According to PET-MAD-S 1.6 (machine-learned potential), Hf3P2S3 [P-62m] has a C11 of 245.6 GPa, a C12 of 122.8 GPa, a C13 of 20.93 GPa, a C33 of 167.6 GPa and a C44 of -84.90 GPa.

According to LDA, ZrTaCN [P3m1] (-1.5% biaxial strain in the (0001) plane) has a mean density of states in a window of roughly ±0.2 eV centred on E_F of 0.237 states/eV per atom and a mean magnitude of the group velocity on the Fermi surface of 5.325 10⁵ m/s.

At the SevenNet-l3i5 (machine-learned potential) level, Cd2Zn3Se2Te3 [#8] shows a cell volume per atom of 29.6 Å^3/atom.

At the SevenNet-0 (machine-learned potential) level, HfZrS4 [I-4m2] (at 5 GPa) shows a cell volume per atom of 21.4 Å^3/atom.

At the r2SCAN level, CaPbHfTiO6 [Pm] (at 6 GPa) shows a cell volume per atom of 12.5 Å^3/atom.

According to PET-OMat-S (machine-learned potential), YCoPb5 [P4/mmm] has an enthalpy of formation of 0.00 eV per atom.

According to LDA, BaSb2 [#205] has a mean density of states in a window of roughly ±0.4 eV centred on E_F of 1.316 states/eV per atom.

According to revPBE, MnPdNiGe [#216] has a theoretical E_g of 0.00 eV.

At the PBE+D3(BJ) level, ordered Zr0.5Ti0.5S2 [#164] (biaxially strained by +2.4% in the (0001) plane) shows a strain perpendicular to the (0001) plane of -0.949 %.

At the r2SCAN level, Ta2W2GeSi7 [#44] shows an a-axis length of 4.606 Å, a lattice parameter b of 4.607 Å, a unit cell dimension c of 16.00 Å, a mass density of 9.770 g cm⁻³ and an average nearest-neighbor distance of 2.644 Å.

According to PBE, VHfTaC3 [P-3m1] (+1.6% uniaxial strain along [0001]) has a cell volume per atom of 11.0 Å^3/atom.

At the PW91 level, Cu2InScO4 [P-3m1] shows an effective mass of electrons of 0.48 m0.

According to MACE-MPA-0 (machine-learned potential), LaRu3Si2 [#191] (biaxially strained by -0.8% in the (0001) plane) has a cell volume per atom of 16.9 Å^3/atom. Measurements on unstrained LaRu3Si2 (P63/m) find a volume of 16.55 Å³/atom (diffraction).

According to r2SCAN, Pt5CoAl6 [#65] (remark: doubtful: it relaxed to a cell whose proportions differ from the given one's by over 8%) has a net magnetic moment μ of 0.15 μB/atom.

At the PBE+D3(BJ) level, WSeTe [#6] shows a mean distance d_avg of the 8 nearest atoms from the W site of 2.710 Å.

According to LDA, KCu2Se2 [I4/mmm] (at 1.5 GPa) has a theoretical E_g of 0.00 eV.

At the r2SCAN level, TiHfCN [#123] (biaxially strained by +0.5% in the (001) plane) shows a mean density of states in a window of roughly ±0.2 eV centred on E_F of 0.279 states/eV per atom and a mean magnitude of the group velocity on the Fermi surface of 7.029 10⁵ m/s.

According to PET-OMat-S (machine-learned potential), MnInAl [#69] has an enthalpy of formation of -0.01 eV per atom.

According to PBE, InGaScAlS6 [#8] has an average distance from the S site to the atoms in its nearest-neighbour shell of 2.483 Å.

According to mBJ, ordered Ga0.25Al0.75N [#156] (under biaxial strain of +3% in the (0001) plane, other dimensions fixed) has an effective mass of electrons of 0.30 m0.

At the rev-vdW-DF2 level, CuAlGeSe4 [I-4] (-2% biaxial strain in the (100) plane) shows a theoretical E_g of 0.89 eV. Measurements on unstrained CuAlGeSe4 (tetragonal) find a band gap of 2.25 eV.

According to PBE, rutile GeO2 [#136] (biaxially strained by +0.5% in the (001) plane) (remark: without LO-TO splitting) has an ω_max(Γ) of 778 1/cm. Experimentally, unstrained GeO2 (rutile, P42/mnm) has a highest zone-centre phonon of 870 cm⁻¹ (single crystal, nonpolarized backscattering Raman).

According to PBE, honeycomb Na2IrO3 has an enthalpy of formation of -1.28 eV per atom.

At the LDA level, Al3BiAsSb [#156] shows an enthalpy of formation of -0.18 eV per atom.

According to HSEsol, ordered Ge0.5Si0.5O2 [#4] has a theoretical E_g of 6.43 eV.

At the PET-OMat-S (machine-learned potential) level, D022-TiGa3 (-1% uniaxial deformation along [110]) shows a cell volume per atom of 15.8 Å^3/atom. As measured, unstrained TiGa3 (I4/mmm) has a volume of 15.75 Å³/atom (diffraction).

At the MACE-MPA-0 (machine-learned potential) level, CrFeB8 [#10] (+3% [100] uniaxial strain, lateral dimensions fixed) shows a ΔE vs. the undeformed cell of 9.860 meV/atom and a uniaxial normal stress (compression negative) of 13.94 GPa.

At the GW (G0W0@PBE) level, RbLiS [#194] (with the lattice vectors of KLiS) shows a theoretical minimum direct band gap of 4.774 eV.

According to EAM (force field), TaW [#65] (under biaxial strain of -3.6% in the (100) plane, other dimensions fixed) (remark: without LO-TO splitting) has an ω_max(Γ) of 225 1/cm.

According to PBE, Cu2CdTiTe4 [#121] has a cell volume per atom of 29.7 Å^3/atom.

According to PET-OMat-S (machine-learned potential), Ca3P2 [#164] (+1% uniaxial deformation along [11-20]) (remark: doubtful: it relaxed to a cell whose proportions differ from the given one's by over 8%) has a ΔE vs. the undeformed cell of 0.330 meV/atom and a uniaxial normal stress (compression negative) of 0.410 GPa.

At the r2SCAN level, orthorhombic CdP2 shows a cell volume per atom of 23.3 Å^3/atom. As measured, it has a volume of 23.07 Å³/atom (diffraction).